First-principles data

1. La4RhTe3 (P2/c): r²SCAN+rVV10 net magnetic moment 0.1 μB per atom
2. WCo2Rh (Cmcm): r2SCAN net magnetic moment 0.0 μB per atom
3. Rb2CeU2Se6 (C2/m): r²SCAN+rVV10 net magnetic moment 0.5 μB per atom
4. MnGe (P213): r2SCAN net magnetic moment 0.0 μB per atom [experiment: saturation moment per atom = 1 μB (cubic B20 (FeSi type), ceramic, high-field magnetisation)]
5. MgMnHfSe4 (Imma): r2SCAN net magnetic moment 0.0 μB per atom
6. Ca2LuRuO6 (C2/m): r2SCAN net magnetic moment 0.0 μB per atom
7. MoCoZn (I4mm): r2SCAN net magnetic moment 0.0 μB per atom
8. Li3Np2TiS6 (C2/m): r2SCAN net magnetic moment 0.0 μB per atom
9. Ni8Zn2In (C2/m): r2SCAN net magnetic moment 0.2 μB per atom
10. molybdenum sesquioxide (R-3c): r²SCAN+U net magnetic moment 0.0 μB per atom
11. La3Mg2 (I4/mmm): r2SCAN net magnetic moment 0.0 μB per atom
12. Na3Li3Fe2(CO3)2(PO4)2 (P1): r²SCAN+U net magnetic moment 0.0 μB per atom
13. Sr3Co2TaO9 (C2): r²SCAN+U net magnetic moment 0.0 μB per atom
14. Fe4Rh5In (P4/mmm): r2SCAN net magnetic moment 0.0 μB per atom
15. CuMgRhO4 (Imma): r2SCAN net magnetic moment 0.3 μB per atom
16. C12H12Cu2N2O10 (P-1): r²SCAN+rVV10 net magnetic moment 0.0 μB per atom
17. Sc7GaI12 (R-3): r²SCAN+rVV10 net magnetic moment 0.0 μB per atom
18. K3Cd2PtO6 (C2/m): r2SCAN net magnetic moment 0.1 μB per atom
19. K2YbHgF6 (C2): r2SCAN net magnetic moment 0.0 μB per atom
20. FrAmCl6 (R-3m): r²SCAN+rVV10 net magnetic moment 0.0 μB per atom
21. Ni3Pt3Ga2 (Pmmm): r2SCAN net magnetic moment 0.2 μB per atom
22. CaMnGe3 (P6_3/mmc): r2SCAN net magnetic moment 0.5 μB per atom
23. BFN (Fm-3m): r²SCAN+U net magnetic moment 0.0 μB per atom
24. KNa2PbF8 (P2/m): r2SCAN net magnetic moment 0.0 μB per atom